{"compound": "Mo4Nb3", "space_group": "R3m", "method": "r2SCAN meta-GGA", "formation energy [eV per atom]": -0.10}
{"compound": "Ti3RuRh2", "space_group": "P4/mmm", "method": "MS2", "remark": "doubtful: it includes the strain energy of another functional's geometry", "formation energy [eV per atom]": -0.76}
{"compound": "AuBaSn", "space_group": "P-6m2", "method": "HSE06 hybrid DFT", "remark": "doubtful: it includes the strain energy of another functional's geometry", "formation energy [eV per atom]": -0.72}
{"compound": "CaGa3Pd2", "space_group": "P6/mmm", "method": "DFT-LDA", "formation energy [eV per atom]": -0.70}
{"compound": "As2B5P3", "space_group": "R3m", "method": "r2SCAN meta-GGA", "formation energy [eV per atom]": -0.31}
{"compound": "Mg3SSe2", "space_group": "Immm", "method": "PET-OMAD-S (machine-learned potential)", "formation energy [eV per atom]": -1.33}
{"compound": "As7GaIn6", "space_group": "R3m", "method": "DFT (PBEsol)", "formation energy [eV per atom]": -0.20}
{"compound": "AuSiSr", "space_group": "P63/mmc", "method": "MACE-MPA-0 (machine-learned potential)", "formation energy [eV per atom]": -0.63}
{"compound": "Hf2SSe5Sn", "space_group": "P3m1", "method": "DFT-LDA", "remark": "doubtful: it includes the strain energy of another functional's geometry", "formation energy [eV per atom]": -1.04}
{"compound": "AuInZr", "space_group": "P63mc", "method": "DFT (PBEsol)", "formation energy [eV per atom]": -0.49}
{"compound": "Ag2MnPbS4", "space_group": "I-42m", "method": "HSE06 hybrid DFT", "remark": "doubtful: it relaxed to a cell whose proportions differ from the given one's by over 8%", "formation energy [eV per atom]": -0.41}
{"compound": "CuAu-ordered InCuS2", "space_group": "P-4m2", "method": "DFT (PBEsol)", "formation energy [eV per atom]": -0.52, "lab value": "InCuS2 (I-42d): formation enthalpy = -221.7 kJ/mol"}